Computed values

compound & space group & system & theory & remark & result & measured \\
\hline
Zn₅Ge & C2/m, no. 12 & - & HSE03 & - & volume 16.1 Å³ per atom & - \\
Ti₂HfGeC₄ & P3m1, no. 156 & - & DFT-r2SCAN & - & density 6.095 g/cm³; mean distance to the nearest neighbour 2.025 Å; lattice constant a 3.412 Å; lattice constant c 10.67 Å; mean distance from the Ge site to its 4 nearest neighbours 2.034 Å & - \\
ZnRuBa₂N & P4/mmm, no. 123 & - & SevenNet-l3i5 (machine-learned potential) & doubtful: it relaxed to a cell whose proportions differ from the given one's by over 8% & shear modulus (Hill average) 21.05 GPa; Young's modulus (Hill average) 55.81 GPa; elastic constant C11 66.76 GPa; elastic constant C12 14.69 GPa; elastic constant C13 34.09 GPa; elastic constant C33 294.8 GPa & - \\
NiIrSi₂ & Pmm2, no. 25 & - & DFT-r2SCAN & - & density of states within about 0.2 eV of the Fermi level 0.272 states/eV per atom; mean Fermi velocity 5.636 10⁵ m/s; Drude plasma energy (mean over directions) 4.790 eV; resistivity times mean free path, ρλ (mean over directions) 14.80 10⁻¹⁶ Ω m² & - \\
NiPd₂Sc₃ & P4/mmm, no. 123 & - & SG4 & - & bulk modulus 121 GPa & - \\
CuMo₄ & I4/m, no. 87 & - & r2SCAN+SOC & - & volume 15.0 Å³ per atom & - \\
SnGe₅ & P6₃mc, no. 186 & - & PET-OMAD-S (machine-learned potential) & - & volume 24.7 Å³ per atom & - \\
Sc2IrPd & P4/mmm & - & rMS-RPBEl & - & volume 17.4 Å³ per atom & - \\
In₃Gd₂La & P4/mmm, no. 123 & - & PET-OMat-S (machine-learned potential) & doubtful: it relaxed to a cell whose proportions differ from the given one's by over 8% & lowest optical phonon at the zone centre (negative if imaginary) 54.15 cm⁻¹ & - \\
Ti₃Te & Cmcm, no. 63 & - & DFT-r2SCAN & without LO-TO splitting & highest zone-center phonon 286 cm⁻¹ & - \\
Al₂RuY & Cmcm, no. 63 & - & DFT-HSE06 & - & computed band gap 0.00 eV & - \\
NbWTiC3 & Amm2 & - & HISS & - & density of states within about 0.2 eV of the Fermi level 0.357 states/eV per atom & - \\
V₂Ti₂GeSi & P4mm, no. 99 & - & DFT-PBEsol & - & lowest optical phonon at the zone centre (negative if imaginary) 142.5 cm⁻¹ & - \\
Ag2ZnGeS2Te2 & Fmm2 & - & PET-OMat-S (machine-learned potential) & - & formation energy -0.23 eV per atom & - \\
LaScO3 & P-6m2 & - & DFT-HSE06 & - & computed band gap 2.92 eV & LaScO3 (Pnma): band gap = 6.0 eV (onset of optical conductivity) \\
RbLiTl2BrCl3 & Pm & - & DFT-r2SCAN & without LO-TO splitting & highest zone-center phonon 351 cm⁻¹ & - \\
Sn3PbO6 & R3 & - & SevenNet-0 (machine-learned potential) & - & volume 19.1 Å³ per atom & - \\
SnLa₄Ge₃ & Cm, no. 8 & - & DFT-r2SCAN & - & computed band gap 0.00 eV & - \\
TaNb3 & P2/m & - & optB88-vdW & - & density of states within about 0.2 eV of the Fermi level 1.551 states/eV per atom; mean Fermi velocity 3.982 10⁵ m/s & - \\
AuPd₅Ta₄ & Cmmm, no. 65 & - & r2SCAN+rVV10 & - & formation energy -0.28 eV per atom & - \\
MgAgCaSi₂ & I-4m2, no. 119 & - & DFT-HSE06 & - & computed band gap 0.00 eV & - \\
CdZnTe₂ & Pmc2₁, no. 26 & - & DFT-r2SCAN & - & volume 31.8 Å³ per atom & - \\
In₅Mg₃Au₄ & P-43m, no. 215 & - & rev-vdW-DF2 & - & formation energy -0.34 eV per atom & - \\
KTe & Pbam, no. 55 & -2.4% biaxial strain in the (001) plane, other dimensions held & r2SCAN+D3(BJ) & - & energy relative to the unstrained cell 5.635 meV/atom; mean in-plane stress, positive in tension -1.154 GPa & - \\
AgCa & Cmcm, no. 63 & - & AM05 & - & density of states within about 0.2 eV of the Fermi level 0.551 states/eV per atom; mean Fermi velocity 5.444 10⁵ m/s & - \\
Cs3RbNa2Sb2 & P3m1 & - & DFT-PBEsol & - & lowest optical phonon at the zone centre (negative if imaginary) 32.34 cm⁻¹ & - \\
CoYP₂ & I-4m2, no. 119 & - & PET-OMat-S (machine-learned potential) & without LO-TO splitting & highest zone-center phonon 392 cm⁻¹ & - \\
Sc₃MgN & Pm-3m, no. 221 & - & DFT-HSE06 & doubtful: it includes the strain energy of another functional's geometry & formation energy -0.90 eV per atom & - \\
RbPtO6I & P312 & - & DFT-PBEsol & - & elastic constant C33 51.01 GPa; elastic constant C44 13.48 GPa; Poisson's ratio (Hill average) 0.304; longitudinal speed of sound in a polycrystal 4.000 km/s; transverse speed of sound in a polycrystal 2.121 km/s; elastic Debye temperature 277.0 K & - \\
GaTi₂N & R-3m, no. 166 & - & DFT-r2SCAN & without LO-TO splitting & highest zone-center phonon 597 cm⁻¹ & - \\
Sc₂O₂Te & P-3m1, no. 164 & - & DFT-PBEsol & - & volume 15.5 Å³ per atom & - \\
Ag2ZnCl4 & I-4 & - & PET-OMAD-S (machine-learned potential) & - & bulk modulus 13 GPa & - \\